crystal & symmetry & system & method & mean atomic volume [Å^3/atom] & lab value \\
\hline
half-Heusler HfNiSn & F-43m & at 12 GPa & PW91 & 17.6 & HfNiSn (F-43m) at ambient pressure: volume = 18.76 Å³/atom (diffraction) \\
CaRh2P2 & I4/mmm & - & PBE & 16.0 & - \\
rocksalt boron phosphide & - & - & PBE+D3 & 9.8 & BP (F-43m): volume = 11.77 Å³/atom (diffraction) \\
scheelite-type NaO$_{4}$I & - & - & PBEsol & 14.0 & volume = 14.18 Å³/atom (diffraction) \\
zinc germanium nitride & R-3m, No. 166 & (0001) biaxial strain, ε = -1% & PBEsol & 9.3 & unstrained ZnGeN2 (Pna21): volume = 11.40 Å³/atom (diffraction) \\
SiSn & P-6m2, No. 187 & - & PET-OMat-S (machine-learned potential) & 27.9 & - \\
L11 PtCu & - & (0001) biaxial strain, ε = +2% & PET-MAD-S 1.6 (machine-learned potential) & 13.9 & - \\
BaAlSiH & P3m1, No. 156 & - & PBE+D3 & 20.9 & - \\